Simulation summary

Mn3Fe3PdNi (Cmcm) by DFT-PBEsol -> largest Ni–ligand distance in the first coordination shell 2.439 Å
ordered BeBr1.5I0.5 (Cm) by revM11 -> theoretical minimum vertical band gap 10.26 eV
Y6WO12 (R-3), +1% uniaxial strain along [0001] by DFT-PBEsol -> hole effective mass m_h* harmonically averaged over directions 2.125 mₑ, elastic strain energy 0.821 meV per atom, uniaxial stress σ (positive in tension) 2.102 GPa
MoVS2Se2 (P-6m2) by DFT (LDA) -> theoretical energy gap 0.00 eV
silicon(IV) oxide (SiO2) (Ia-3d) by DFT-r2SCAN -> theoretical minimum vertical band gap 6.430 eV [measured: SiO2 (P42/mnm): optical gap = 8.75 eV (single crystal, 290 K, optical absorption threshold)]
ordered Ge0.3Si0.7 (Cm) by PET-OMat-S (machine-learned potential) -> E_f 0.02 eV/atom
Magnéli phase V9O17, under biaxial strain of +1.5% in the (001) plane by DFT-r2SCAN (remark: doubtful: the cells may differ in a second way, such as a distortion that only some of them made, so their differences needn't come from the stated change) -> mean distance to the closest neighbouring atom 1.855 Å, distance from oxygen to the closest atom in its first coordination shell 1.736 Å, largest O–ligand distance in the first coordination shell 2.139 Å
La6GeTe3S2 (C2/m), uniaxial strain ε = +1.2% along [010] by r²SCAN+SOC -> density of states within about 0.4 eV of the Fermi energy 0.464 states/eV per atom
Ba5Mn5O13 (P4/m) by PET-OMat-S (machine-learned potential) -> volume per atom 14.4 A^3/atom
ordered Rb0.5K0.5AgTe (P-3m1) by DFT-HSE06 -> theoretical energy gap 1.30 eV
MnCu2 (Pnma) by DFT-PBEsol -> volume per atom 11.8 A^3/atom
Pd3Pt2Ni3 (R3m), spins alternating (11-20) planes by rMS-RPBEl -> density of states within about 0.4 eV of the Fermi energy 1.104 states/eV per atom, maximum local spin moment 0.979 Bohr magnetons
orthorhombic MnAl6 by vdW-DF-cx -> density of states within about 0.4 eV of the Fermi energy 0.331 states/eV per atom
MgFe2TaO6 (R3) by CHGNet 0.3.0 (machine-learned potential) (remark: not the ground state) -> volume per atom 11.2 A^3/atom
Pt2CoSi (Fmmm) by DFT-r2SCAN -> E_f -0.45 eV/atom
trisilver arsenate (Ag3AsO4) (P-43n) by SG4 -> density of states within about 0.4 eV of the Fermi energy 0.319 states/eV per atom
TiFe2Ga (Fm-3m), under biaxial strain of +1.5% in the (001) plane by LDA (VWN) (remark: doubtful: the cells may differ in a second way, such as a distortion that only some of them made, so their differences needn't come from the stated change) -> density of states within about 0.2 eV of the Fermi energy 0.964 states/eV per atom
CoPd2CuSn4 (P3m1) by DFT-r2SCAN -> volume per atom 18.8 A^3/atom
CoNi2Pd (P4/mmm) by DFT-PBEsol -> magnetic moment per atom 0.82 μB/atom
C10H10Cl4N2Pt (C2/m) by rVV10 -> lowest Γ-point phonon frequency excluding acoustic modes (imaginary reported as negative) 40.93 cm^-1
InScAl2N4 (I-4m2) by DFT-HSE06 -> theoretical energy gap 3.18 eV
CaCu2SiTe3S (Pc) by PBEsol+D3(BJ) -> E_f -0.42 eV/atom
MgZrPd2 (Fm-3m) by DFT-r2SCAN -> theoretical energy gap 0.00 eV
NbWMoSe6 (Cm), under an applied pressure of 2 GPa by HSE06+D3(BJ) -> theoretical energy gap 0.00 eV